Calculated properties

We ran DFT (r2SCAN) on La6RhPd5 [Immm, #71] and found that its imaginary dielectric function ε_2 (interband only) at 0.5 eV is 18, its imaginary dielectric function ε_2 (interband only) at 0.75 eV is 6.6, its imaginary dielectric function ε_2 (interband only) at 1 eV is 4.8, its imaginary dielectric function ε_2 (interband only) at 1.25 eV is 9.2, its imaginary dielectric function ε_2 (interband only) at 1.5 eV is 16 and its imaginary dielectric function ε_2 (interband only) at 2 eV is 20.

We ran r²SCAN+rVV10 shifted to the HSE06 gap on Y6RuBr10 [P-1, #2] and found that its real part of the refractive index at 589 nm with the electric field 18° off the a axis is 2.49, its real part of the refractive index at 589 nm with the electric field 34° off the b axis is 2.63 and its n(589 nm) nearly ⊥ ab is 2.70.

We ran DFT (r2SCAN) on HfV2H4 [I41/a, #88] and found that its absorption cross section per particle volume (C_abs/V) for a small sphere immersed in water, 400 to 700 nm is 15 μm²/μm³ and its absorption cross section per particle volume (C_abs/V) for a small sphere immersed in water, 700 to 1350 nm is 4.6 μm²/μm³.

When W [Im-3m] is calculated with DFT (r2SCAN) (remark: metallic, and in good metals electrons carry most of the heat), the electron thermal conductivity k_e at room temperature (WF law) is 140 W/(m K), the ratio of bulk to shear moduli (K/G) is 1.98, the longitudinal wave speed c_L is 5.30 km/s, the shear sound velocity is 2.91 km/s, the Debye velocity is 3.24 km/s, the Debye temperature is 384 K and the κ_ph,min is 0.98 W/(m K). Experiment gives it a longitudinal speed of sound of 5410 m/s, a transverse speed of sound of 2.9 km/s and a Debye temperature of 400 K (compiled low-temperature limit).

We ran DFT (r2SCAN) on La2CoRhGe4 [Amm2] and found that its ρλ figure of merit along the worst transport axis is 59.2 ×10⁻¹⁶ Ω m².

When TlICl2 [P63/mmc, #194] is calculated with r²SCAN+rVV10 shifted to the HSE06 gap, the threshold energy for direct absorption of 1 per micrometer is 3.37 eV, the calculated absorption threshold measured from the band-gap energy is 0.38 eV, the threshold energy for direct absorption of 10 per micrometer is 3.62 eV, the direct absorption coefficient at 589 nm is 0.00 per μm and the theoretical maximum power conversion efficiency of a 0.5 μm thick solar cell from direct absorption is 1.8 %.

When SrAuBi [P63mc, #186] is calculated with r²SCAN+rVV10, the shear modulus is 25.7 GPa, the E is 65.1 GPa, the Poisson's ratio (μ) is 0.27, the ρ is 9.37 g cm⁻³, the bulk modulus is 39.6 GPa and the A^U is 0.70.

When Rh6B3As [P21/m, #11] is calculated with DFT (r2SCAN), the average atomic basin volume of rhodium from Bader analysis is 14.7 Å^3, the average atomic basin volume of boron from Bader analysis is 6.7 Å^3 and the average atomic basin volume of arsenic from Bader analysis is 14.2 Å^3.